Calculated properties

| Compound | Symmetry | Case | Method | Remark | Result | expt. |
|---|---|---|---|---|---|---|
| TiWC | No. 156 | - | revPBE | - | mean density of states in a window of roughly ±0.2 eV centred on E_F 0.317 states/eV per atom; avg. Fermi velocity v_F 2.249 10⁵ m/s | - |
| orthorhombic lutetium chromite | - | - | GGA-PBEsol | not the ground state | lattice constant a 5.494 Å; cell length b 7.426 Å; unit-cell edge length c 5.123 Å; crystallographic density D_x 8.738 g/cm³; mean nearest-neighbour (NN) spacing 2.010 Å; maximum first-shell Lu–neighbour separation r_max 2.624 Å | a = 5.502, b = 7.481, c = 5.179 Å (orthorhombic perovskite (GdFeO3 type), 295 K, Pnma setting, neutron powder diffraction, on the paper's own axes) |
| ordered CaZr0.5Ti0.5O3 | No. 38 | - | GGA-PBE | - | ΔH_f -3.15 eV atom⁻¹ | - |
| CuSn4 | No. 68 | -3% [010] uniaxial strain | GGA-PBEsol | - | lattice constant a 6.367 Å; cell length b 11.47 Å; unit-cell edge length c 6.347 Å; crystallographic density D_x 7.718 g/cm³; mean nearest-neighbour (NN) spacing 2.743 Å; minimum distance from Sn to its nearest neighbors 2.743 Å | - |
| HfZr3WC5 | No. 160 | -1.5% [11-20] uniaxial strain | PET-OMAD-S (machine-learned potential) | - | E_strained − E_unstrained 3.342 meV per atom; uniaxial stress σ (positive in tension) -5.984 GPa | - |
| CdCu5O6 | No. 8 | - | GGA-PBE | - | calculated energy gap 0.00 eV | - |
| SnCdO2 | No. 99 | under 2 GPa | vdW-DF-cx | doubtful: the average over energy may be far from the value at the Fermi level itself, and can even change the other way | mean density of states in a window of roughly ±0.4 eV centred on E_F 0.306 states/eV per atom | - |
| TiMoSi2 | No. 25 | - | DFT-LDA | without LO-TO splitting | maximum zone-center phonon frequency (no LO-TO splitting) 440 cm⁻¹ | - |
| CuPt-ordered GaP0.5As0.5 | No. 160 | biaxial ε_∥ = +2%, (0001) plane | WC | without LO-TO splitting | maximum zone-center phonon frequency (no LO-TO splitting) 351 cm⁻¹ | - |
| ordered Hf0.5Ti0.5O2 | No. 113 | +1% [100] uniaxial strain | GW (G0W0@PBE) | - | calculated energy gap 3.81 eV | Hf0.5Ti0.5O2 (orthorhombic, Pbcn): optical gap = 3.42 eV (nanostructure, nanocrystalline sputtered film, allowed indirect transition, optical transmission) |
| CoGa4 | No. 229 | - | GGA-PBE | - | mean density of states in a window of roughly ±0.4 eV centred on E_F 0.755 states/eV per atom; maximum phonon frequency at Γ (simulation cell) 294.3 cm⁻¹ | - |
| elpasolite dipotassium sodium hexafluoroaluminate | - | - | mBJ | - | CBM effective mass 0.62 m0 | - |